Simulation summary

GaB₂PAs₂ (#156); LDA; volume per atom 15.5 A^3/atom
Mg₂Cd₂HgSe₅ (#156); MACE-MPA-0 (machine-learned potential); volume per atom 29.2 A^3/atom
InGa2Al2Sb5 (R3m); GGA-PBEsol; volume per atom 30.1 A^3/atom
rock-salt ZrN (Fm-3m); optB86b-vdW; volume per atom 12.0 A^3/atom [expt.: volume 11.99 Å³/atom (diffraction)]
Co₂Ni₂As₃P (#25), at 15 GPa; PET-MAD-S 1.6 (machine-learned potential); volume per atom 12.3 A^3/atom
In₇P₅As₂ (#160), +0.5% equibiaxial strain in (0001); SevenNet-0 (machine-learned potential); volume per atom 27.4 A^3/atom
TaSi₅C₆ (#156); r2SCAN+rVV10; volume per atom 10.9 A^3/atom
MnP-type NiSi (#62), +1.2% equibiaxial strain in (001); LDA; volume per atom 11.6 A^3/atom [expt.: unstrained NiSi (Pnma): volume 12.09 Å³/atom (diffraction)]
AuCuAl₄ (#66); GGA-PBEsol; volume per atom 15.8 A^3/atom
Ru₃NiGeSi₃ (#6); GGA-PBEsol; volume per atom 13.3 A^3/atom
MgZnO₂ (#31), at 10 GPa; LDA; volume per atom 10.7 A^3/atom
TaMo (#166); PET-OMAD-S (machine-learned potential); volume per atom 16.3 A^3/atom
Ti3VNi2Al6 (P2/m); PET-OMat-S (machine-learned potential); volume per atom 14.5 A^3/atom
Zn₃In₂O₆ (#160); GGA-PBEsol; volume per atom 12.8 A^3/atom
orthorhombic tridymite (SiO2) (C2221); PET-MAD-S 1.6+D3(BJ) (machine-learned potential); volume per atom 14.4 A^3/atom [expt.: volume 15.08 Å³/atom (diffraction)]
In₄SbP₃ (#215), +3% equibiaxial strain in (001); PET-OMAD-S (machine-learned potential); volume per atom 28.1 A^3/atom